Simulation summary

According to PET-MAD-S 1.6 (machine-learned potential), RhPdCuAl in F-43m (remark: without LO-TO splitting) has a highest-frequency Γ mode without LO–TO splitting of 281 cm-1.
At the DFT-PBEsol level, Ba$_{4}$Zn$_{2}$Sb$_{3}$P in Cm (remark: without LO-TO splitting) shows a highest-frequency Γ mode without LO–TO splitting of 244 cm-1.
According to PET-OMAD-S (machine-learned potential), Ru$_{2}$CuAl in P4/mmm (remark: without LO-TO splitting) has a highest-frequency Γ mode without LO–TO splitting of 347 cm-1.
At the PET-OMat-S (machine-learned potential) level, MgYSn$_{2}$ in P4/mmm (+1.5% shear deformation between [001] and [110]) (remark: without LO-TO splitting) shows a highest-frequency Γ mode without LO–TO splitting of 203 cm-1.
Experiment gives AgGaS2 (I-42d) a highest zone-centre phonon of 368.3 cm⁻¹ (E(TO) mode). According to DFT (LDA), tetragonal AgGaS$_{2}$ (remark: without LO-TO splitting) has a highest-frequency Γ mode without LO–TO splitting of 364 cm-1.
At the PET-MAD-S 1.6 (machine-learned potential) level, In$_{4}$Al$_{2}$AsSb$_{5}$ in P3m1 (remark: without LO-TO splitting) shows a highest-frequency Γ mode without LO–TO splitting of 312 cm-1.
According to optB88-vdW, CdSbCl in P2$_{1}$/m (remark: without LO-TO splitting) has a highest-frequency Γ mode without LO–TO splitting of 194 cm-1.
According to DFT-r2SCAN, YMgZnAl in F-43m (at 1.5 gigapascals) (remark: without LO-TO splitting) has a highest-frequency Γ mode without LO–TO splitting of 272 cm-1.
According to DFT-PBEsol, Al$_{2}$CO in I-42d (remark: without LO-TO splitting) has a highest-frequency Γ mode without LO–TO splitting of 804 cm-1.
According to MACE-MPA-0 (machine-learned potential), In$_{3}$AlPAs$_{3}$ in R3m (+1.5% [1-100] uniaxial strain) (remark: without LO-TO splitting) has a highest-frequency Γ mode without LO–TO splitting of 329 cm-1.
According to PET-OMAD-S (machine-learned potential), TlAlNP in Pmc2$_{1}$ (remark: without LO-TO splitting) has a highest-frequency Γ mode without LO–TO splitting of 739 cm-1.
According to r2SCAN+D3(BJ), Au$_{4}$H$_{4}$SeS$_{3}$ in Cm (-1.6% (100) biaxial strain) (remark: without LO-TO splitting) has a highest-frequency Γ mode without LO–TO splitting of 2522 cm-1.
Measurements on InP (zincblende, F-43m) at ambient pressure find a highest zone-centre phonon of 308.2 cm⁻¹ (4.2 K, quoted from earlier work). At the optB88-vdW level, InP in P6$_{3}$/mmc (at 2 gigapascals) (remark: without LO-TO splitting) shows a highest-frequency Γ mode without LO–TO splitting of 238 cm-1.
At the PET-OMAD-S (machine-learned potential) level, rhombohedral Ir$_{3}$Te$_{8}$ (remark: without LO-TO splitting) shows a highest-frequency Γ mode without LO–TO splitting of 187 cm-1.
According to DFT-HSE06, La3AuGa2 in P4/mmm (remark: without LO-TO splitting) has a highest-frequency Γ mode without LO–TO splitting of 130 cm-1.
At the PBE0 level, Ba$_{2}$CrSbO$_{6}$ in Fm-3m (-0.75% (111) biaxial strain) (remark: without LO-TO splitting) shows a highest-frequency Γ mode without LO–TO splitting of 778 cm-1.